First-principles data

| Crystal | Space group | Case | measured | Theory | Remark | Minimum direct G0W0 band gap (r2SCAN starting point) [eV] | Minimum direct gap minus fundamental gap from G0W0 on top of r2SCAN [eV] |
|---|---|---|---|---|---|---|---|
| Bi3InTe6 | R3m, #160 | start: r²SCAN | - | G0W0@r2SCAN | - | 0.99 | 0.46 |
| BiScO3 | C2/c, #15 | start: r²SCAN | - | G0W0@r2SCAN | - | 4.40 | 0.17 |
| CsPrSe2 | R-3m, #166 | start: r²SCAN | - | G0W0@r2SCAN | 4f levels left out | 3.90 | 0.53 |
| MgZnTeSe | P3m1, #156 | start: r²SCAN | - | G0W0@r2SCAN | - | 3.02 | 0.00 |
| CdSO4 | Cmcm, #63 | start: r²SCAN | - | G0W0@r2SCAN | - | 6.65 | 0.37 |
| NbS3-I | P-1, #2 | start: r²SCAN | NbS3 (type II, P21/m): band gap = 0.38 eV (Peierls gap 2Δ of the charge-density-wave state) | G0W0@r2SCAN | - | 1.37 | 0.26 |
| Sr2InTaO6 | P21/c | start: r²SCAN | band gap = 3.84 eV (powder, diffuse reflectance) | G0W0@r2SCAN | - | 6.60 | 0.12 |
| In6S7 | P21/m | start: r²SCAN | band gap = 0.64 eV (single crystal, electrical conductivity and Hall coefficient against temperature) | G0W0@r2SCAN | - | 0.92 | 0.00 |
| calcite-type AlBO3 | R-3c, #167 | start: r²SCAN | - | G0W0@r2SCAN | - | 9.57 | 0.13 |
| Ag2ZnGeTe4 | I-4, #82 | start: r²SCAN | - | G0W0@r2SCAN | - | 0.84 | 0.00 |